Calculated properties

| Formula | Symmetry | Case | Theory | Remark | Result | experiment |
|---|---|---|---|---|---|---|
| (11-20) Pb2CdSeTe2 surface | P3m1 | 6.6 Å thick film | MS1 | - | E_vac − E_CBM 4.15 eV | - |
| intermetallic Ta2Ru3Co3 | P-4m2 | - | LDA | - | density of states N(E) averaged over approximately EF ± 0.4 eV 1.131 states/eV per atom | - |
| intermetallic Ba3CaRh8In4 | R-3m | - | SevenNet-l3i5 (machine-learned potential) | - | C44 4.34 GPa; maximum phonon frequency at Γ (simulation cell) 218.6 1/cm; mixing enthalpy with respect to R-3m BaRh2In and R-3m CaRh2In 9.223 meV/atom; ν (Hill average) 0.388 | - |
| intermetallic ScHfCu | I4mm | - | GGA-PBEsol | - | atomic volume 18.4 Å3/atom | - |
| tantalum selenide (TaSe2) | P-6m2 | palladium replacing tantalum (site 1 of 3), substituted fraction x = 1/16 | r2SCAN+D3(BJ) | doubtful: the cells may differ in a second way, such as a distortion that only some of them made, so their differences needn't come from the stated change | ΔE_sub 1.84 eV | - |
| NbW2S5Te | Cm | freestanding sheet, 2 monolayers | HSE06+D3(BJ) | doubtful | vacuum work function 5.46 eV | - |
| InGa5As3Sb3 | Cm | - | LDA | doubtful: it includes the strain energy of another functional's geometry | enthalpy of formation -0.17 eV atom⁻¹ | - |
| (100) intermetallic LaHf2Ir2 surface | I4/mmm | 8.9 Å thick film | LDA | doubtful: it includes the strain energy of another functional's geometry | surface energy 1.85 J/m2 | - |
| (010) intermetallic CrAl surface | Pnma | 4.1 Å thick film | r²SCAN | - | net magnetization 0.62 Bohr magnetons per atom | - |
| Na2MgIrO4 | P2/m | F substituting for O (6-fold site), 1 in 16 | LDA | - | density of states N(E) averaged over approximately EF ± 0.4 eV 0.443 states/eV per atom; total spin moment ms of the cell 0.002 μ_B; maximum local spin moment 0.001 μ_B | - |
| URu2Si2 | I4/mmm | (100) surface, 6.2 Å film | LDA | not the ground state | calculated VBM–CBM gap 0.00 eV | bulk URu2Si2 (I4/mmm): band gap = 0 eV (a metal, no gap) |
| (101) intermetallic MoCr8 surface | I4/mmm | 10.8 Å thick film | LDA | doubtful: it includes the strain energy of another functional's geometry | surface energy 3.89 J/m2 | - |